Q: What does LDA give for wurtzite GaN (under biaxial strain of +2% in the (11-20) plane)?
A: The volume is 12 Å³ per atom.
When unstrained GaN (P63mc) is measured, the volume is 11.52 Å³/atom (diffraction).

Q: What does LDA give for CuRu3 (#47)?
A: The density of states within about 0.2 eV of the Fermi level is 1.093 states/eV per atom and the mean Fermi velocity is 3.602 10⁵ m/s.

Task: estimate the PBEsol result for half-Heusler TiPtGe (F-43m) (-3% biaxial strain in the (110) plane).
Answer: volume 17 Å³ per atom

Q: What does rVV10 give for ordered SnTe1.25Se0.75 (#156)?
A: The density is 6.163 g/cm³, the mean distance to the nearest neighbour is 2.979 Å, the lattice constant a is 8.638 Å, the lattice constant c is 5.627 Å and the mean distance from Te to its 3 nearest neighbours is 3.102 Å.

Task: estimate the r²SCAN-L result for GaAg2Ca (#166).
Answer: volume 22 Å³ per atom

Task: estimate the DD-RSH-CAM result for ZrBaO3 (#148).
Answer: computed band gap 7.2 eV
In the lab, ZrBaO3 (perovskite, Pm-3m) shows a band gap of 5.0 eV (powder, optical spectroscopy).

Q: What does optPBE-vdW give for GeSb4Se7 (#164)?
A: The formation energy is -0.3 eV per atom.

Task: estimate the SevenNet-0 (machine-learned potential) result for Ag2CuC3N3SeS2 (#8).
Answer: transverse speed of sound in a polycrystal 1.101 km/s and elastic Debye temperature 132.5 K

Task: estimate the HSE06+D3(BJ) result for CrSiTe3 (#148) (uniaxial strain ε = +1.6% along [1-100]).
Answer: computed band gap 0.8 eV
Experiment gives unstrained CrSiTe3 (layered rhombohedral R-3) a band gap of 0.4 eV (single crystal, 300 K, UV-visible absorption).

Q: What does r2SCAN give for ZnTe (F-43m) (+4.5% shear strain between [001] and [110])?
A: The mean distance to the nearest neighbour is 2.628 Å, the shortest distance from Te to its first shell of neighbours is 2.628 Å and the longest distance from Te to its first shell of neighbours is 2.669 Å.

Q: What does rSCAN give for Pt2MnMg (#47) (at 1.5 GPa)?
A: The density of states within about 0.4 eV of the Fermi level is 0.288 states/eV per atom and the largest spin moment on one atom is 4.092 μB.

Q: What does PET-MAD-S 1.6 (machine-learned potential) give for Al2CaS4 (#97)?
A: The elastic constant C44 is 27.16 GPa, the Poisson's ratio (Hill average) is 0.256, the longitudinal speed of sound in a polycrystal is 5.643 km/s, the transverse speed of sound in a polycrystal is 3.233 km/s and the elastic Debye temperature is 381.4 K.

Task: estimate the PET-OMAD-S (machine-learned potential) result for ordered Mg0.5Hg0.5Te (#122).
Answer: bulk modulus 37 GPa

Q: What does PBEsol give for Rb4TeSeS4 (Cm)?
A: The elastic Debye temperature is 182.2 K.

Task: estimate the HSE06 result for SnNiPtLa (#160).
Answer: density of states within about 0.2 eV of the Fermi level 0.497 states/eV per atom and mean Fermi velocity 5.617 10⁵ m/s

Task: estimate the r2SCAN result for VZr5N6 (#164) (remark: not the ground state; doubtful).
Answer: density of states within about 0.4 eV of the Fermi level 0.459 states/eV per atom

Task: estimate the PBEsol result for InAuNiSn (P3m1).
Answer: resistivity times mean free path, ρλ (mean over directions) 9.121 10⁻¹⁶ Ω m², resistivity times mean free path, ρλ (in the basal plane) 7.602 10⁻¹⁶ Ω m², resistivity times mean free path, ρλ (along c) 15.19 10⁻¹⁶ Ω m², Poisson's ratio (Hill average) 0.352, longitudinal speed of sound in a polycrystal 3.852 km/s and transverse speed of sound in a polycrystal 1.841 km/s

Task: estimate the PBEsol result for Ca2SiF8 (#12).
Answer: elastic Debye temperature 411.2 K

Task: estimate the PBEsol result for GaIn2P3 (#156).
Answer: formation energy -0.2 eV per atom

Q: What does PBEsol give for BiLa6PSe4 (#12)?
A: The bulk modulus is 71 GPa.

Q: What does revM11 give for CdLiRbTe2 (#119) (with the lattice vectors of RbLiMgTe2)?
A: The computed smallest direct gap is 6.223 eV.

Q: What does r2SCAN give for ZnMg3Si2O8 (#164)?
A: The computed smallest direct gap is 4.941 eV.

Q: What does LDA give for AlBiF6 (#148)?
A: The formation energy is -3.2 eV per atom.

Q: What does rSCAN give for 4H-SiC (#186) (shear strain of +3% between the [0001] and [1-100] directions)?
A: The computed smallest direct gap is 3.749 eV.
In experiments on unstrained SiC (cubic, F-43m), the smallest direct gap is 6.0 eV (300 K).